First-principles data

As measured, unstrained RuSi (P213) has a band gap of 0.31 eV (activated resistivity). When CsCl-type RuSi (Pm-3m) (+1.12% shear strain between [110] and [001]) is calculated with HSE06, the computed band gap is 0.0 eV.